Computed values

PBEsol run on Cd5SeTe4 in No. 160 (remark: doubtful: it includes the strain energy of another functional's geometry) finished: heat of formation = -0.38 eV/atom
r2SCAN run on zinc-blende boron monophosphide in No. 216 finished: ε(0) = 8.8; vs experiment: static permittivity 11 (zincblende, 300 K)
LDA run on InAlP2 in No. 156, (11-20) facet, 18.0 Å film (remark: doubtful: it includes the strain energy of another functional's geometry) finished: surface energy σ = 0.79 J/m^2
PBE run on tungsten diarsenide (WAs2) in No. 12, (100) facet, 7.9 Å film finished: density of states N(E) averaged over approximately E_F ± 0.2 eV = 0.638 states/eV per atom
PBE run on Cd3HgZn2S6 in No. 8 finished: calculated max. energy gap near E_F = 0.878 eV, calculated energy of the lowest unoccupied state relative to the highest occupied state = 0.878 eV
MACE-MPA-0 (machine-learned potential) run on AuCuSn2 in No. 44 finished: Voigt–Reuss–Hill shear modulus = 18.80 GPa, Hill-averaged Young's modulus = 51.85 GPa
r2SCAN run on low cristobalite (silicon dioxide), (001) facet, 10.7 Å film finished: valence band maximum below the vacuum level = 8.49 eV; vs experiment: SiO2 (amorphous): ionisation energy 9.4 eV
r2SCAN+D3(BJ) run on HfZrSn2S8 in Pm, sheet, 2 layers finished: CBM depth below vacuum = 5.32 eV
PBEsol run on Hf2Te3S3, neutral hafnium-site vacancy (7-fold site) in a sheet, under +1% of biaxial strain in its plane, 32-atom cell finished: thickness t measured between outermost atomic centres = 6.506 Å, average outward displacement of the defect's nearest neighbors = -0.222 Å, maximum displacement of a host atom from its unrelaxed position = 1.117 Å
PBEsol run on PbSiC2 in P3m1, neutral Li interstitial, 36-atom cell, from the pure elements finished: formation enthalpy = 0.69 eV
PBE+D3 run on wurtzite CdTe in P63mc finished: calculated bandgap = 0.64 eV; vs experiment: CdTe (P63mc): band gap 1.47 eV (film, UV-Vis absorption)
PBE run on In6AsP2Sb3 in No. 157, (10-10) facet, 6.7 Å film finished: CBM depth below vacuum = 4.24 eV